Simulation summary

crystal, space group, case, functional, remark, result, lab value
PbO, Pmn2₁, fixed SnO cell, DFT (PBE), -, electron effective mass m* 0.27 m_e, -
B2 AlCo, -, -, DFT (PBE), -, density of states within about 0.2 eV of the Fermi energy 0.429 states/eV per atom; Fermi-surface average of vF 2.796 10⁵ m/s, -
GaB₅N₅P, P3m1, (0001)-plane biaxial strain: +1.2%, PET-OMat-S (machine-learned potential), -, V/N 8 Å³ per atom, -
ReMoSe₄, P6̄m2, -, r2SCAN+rVV10, -, density of states within about 0.2 eV of the Fermi energy 0.596 states/eV per atom, -
Ga₂SiO₅, Pnma, -, DFT (PBE), -, electron effective mass m* 0.34 m_e, -
PtCd2Zn, P4/mmm, +1% uniaxial strain along [001], optB88-vdW, -, V/N 19 Å³ per atom, -
ordered W₀.₅Mo₀.₅Se₀.₇₅Te₁.₂₅, P3m1, -, rev-vdW-DF2, -, computed energy band gap 0.5 eV, -
ordered AlAs₀.₅Sb₀.₅, P3m1, -, revPBE, -, V/N 27 Å³ per atom, -
ReMoS₃Se, P3m1, -, r2SCAN meta-GGA, -, density of states within about 0.2 eV of the Fermi energy 0.405 states/eV per atom, -
Al₂B₄N₃P₃, P3m1, -, r2SCAN meta-GGA, -, computed energy band gap 0.0 eV, -
YCd, Pm-3m, on the lattice of YZn, WC, "doubtful: the average over energy may be far from the value at the Fermi level itself, and can even change the other way", density of states within about 0.2 eV of the Fermi energy 1.318 states/eV per atom, -
Al₆Se₅S, Cm, -, MACE-MPA-0+D3(BJ) (machine-learned potential), -, heat of formation -0.7 eV per atom, -
ZnCs₄Cl₆, Im3̄m, -, DFT (PBE), -, lowest optical phonon frequency at Γ (imaginary shown as negative) 32.52 1/cm, -
Cd3Hg2Se5, I-4m2, -, DFT (PBEsol), -, a 4.337 Å; cell parameter along the c axis 30.37 Å; ρ_calc 6.588 g/cm^3; average nearest-neighbor distance 2.643 Å; minimum distance from Se to its nearest neighbors 2.639 Å; longest Se bond length in the first coordination shell 2.659 Å, -
PtSe, P4₂/m, -, vdW-DF-cx, doubtful: it includes the strain energy of another functional's geometry, heat of formation -0.2 eV per atom, -
NbTiPb₂O₆, P4/mmm, under an applied pressure of 5 GPa, DFT (PBE), -, density of states within about 0.2 eV of the Fermi energy 0.262 states/eV per atom, -
gamma-MgH₂, Pbcn, relaxed from Pca21, DFT (PBEsol), -, ρ_calc 1.483 g/cm^3; average nearest-neighbor distance 1.903 Å; a 4.468 Å; length of lattice vector b 5.389 Å; cell parameter along the c axis 4.895 Å; min. NN distance for Mg 1.903 Å, "a = 4.521, b = 5.438, c = 4.934 Å (295 K, powder diffraction, on the paper's own axes); MgH2 (rutile, P42/mnm): density = 1.419 g/cm³ (X-ray)"
ordered Ga₀.₅Al₀.₅P₀.₇₅Sb₀.₂₅, Pm, -, DFT-LDA, -, computed lowest direct bandgap 0.560 eV, -
GaCr₃B₄, Pmmm, (001)-plane biaxial strain: +1.2%, DFT (PBE), -, density of states within about 0.2 eV of the Fermi energy 0.582 states/eV per atom, -
NiAs-type VS, -, -, DFT-LDA, doubtful: it includes the strain energy of another functional's geometry, heat of formation -1.1 eV per atom, "formation enthalpy = -188 kJ/mol (B8, 298 K)"
Na₃PS₄, P4̄2₁c, -, DFT (PBEsol), -, V/N 21 Å³ per atom, "volume = 21.44 Å³/atom (300 K, diffraction)"
ordered Hf₀.₂₅Zr₀.₅Ti₀.₂₅N, Pmm2, uniaxial strain ∥ [100]: +0.75%, DFT (PBE), -, "density of states within about 0.2 eV of the Fermi energy 0.373 states/eV per atom; strain-induced change in total energy 0.686 meV/atom; σ (uniaxial, tension positive) 2.542 GPa", -
WTiS₃Se, P3m1, (0001)-plane biaxial strain: +1.5%, PBE+D3(BJ), doubtful, density of states within about 0.2 eV of the Fermi energy 0.290 states/eV per atom, -
La₂MgP₂Te, P6̄m2, -, DFT (PBE), -, ρ_calc 3.954 g/cm^3; average nearest-neighbor distance 2.718 Å; a 4.565 Å; cell parameter along the c axis 11.44 Å; average Mg-site bond length (2 nearest neighbors) 2.375 Å, -